Task: estimate the DFT (r2SCAN) result for Ti2Co3CuIn2 in Pn-3m.
Answer: maximum on-site magnetic moment 1.48 Bohr magnetons, μ_0M_s 0.00 T, absolute DOS spin polarization at E_F 0.00 % and min(E_non-FM) − E_FM -27 meV per magnetic atom

Q: What does r²SCAN+rVV10 give for the Mn-Ni-Bi compound MnNi2Bi in P4/mmm, #123?
A: The formation energy from the elements is 0.1 eV per atom.

Q: What does DFT (r2SCAN) give for CaTiVCoCu in Imma (remark: the magnetic order is undecided)?
A: The maximum on-site magnetic moment is 1.41 Bohr magnetons, the μ_0M_s is 0.00 T, the absolute DOS spin polarization at E_F is 0.00 % and the min(E_non-FM) − E_FM is -2 meV per magnetic atom.

Task: estimate the r²SCAN+rVV10 result for AlSnN (aluminum tin nitride) in P3m1, #156.
Answer: formation energy from the elements -1.0 eV per atom

Task: estimate the r²SCAN+rVV10 result for HgReCl6 in R3.
Answer: magnetic moment per atom 0.0 μ_B/atom

Q: What does hybrid DFT (HSE06) give for Ca2Fe6O11 in R-3m?
A: The theoretical band gap E_g is 4.1 eV.

Task: estimate the r²SCAN+U result for ScTiO3 in R-3.
Answer: theoretical minimum direct band gap 1.44 eV

Task: estimate the DFT (r2SCAN) result for ThSi (thorium silicide) in Cmcm, #63.
Answer: crystallographic density D_x 8.84 g/cm3, decomposition energy (negative if stable) 15 meV per atom, cohesive energy of the solid 6.01 eV per atom and density of states at the Fermi energy 0.57 per eV per atom
Experimentally, ThSi (FeB type, Pnma) has a density of 9.08 g/cm³ (x-ray).

Q: What does DFT (r2SCAN) give for CaTiN2 (calcium titanium nitride) in Pmmn, #59?
A: The mean atomic volume is 13 Å^3/atom.
Experiment gives it a volume of 13.41 Å³/atom (293 K, diffraction).

Q: What does DFT (r2SCAN) give for HfWO4 (hafnium tungsten oxide) in P-421m, #113?
A: The bulk elastic modulus is 257 GPa.

Task: estimate the DFT (r2SCAN) result for the Zr-Fe-Cu compound ZrFe2Cu in P-4m2, #115.
Answer: formation energy from the elements -0.1 eV per atom

Q: What does r²SCAN+D4 give for W26S53 in P1?
A: The mean atomic volume is 19 Å^3/atom.

Q: What does r²SCAN+rVV10 give for BiMg3O5 (bismuth magnesium oxide) in P-1, #2?
A: The formation energy from the elements is -2.4 eV per atom.

Task: estimate the DFT (r2SCAN) result for alpha-quartz GeO2.
Answer: theoretical minimum direct band gap 4.28 eV
Experimentally, it has a band gap of 6.6 eV (hexagonal, quartz type).

Q: What does DFT (r2SCAN) give for LaGa3O3 (lanthanum gallium oxide) in Pc, #7?
A: The formation energy from the elements is -2.0 eV per atom.

Task: estimate the DFT (r2SCAN) result for the (10-14) surface of Hf2TaC2N in P63/mmc.
Answer: surface formation energy 2.8 J/m²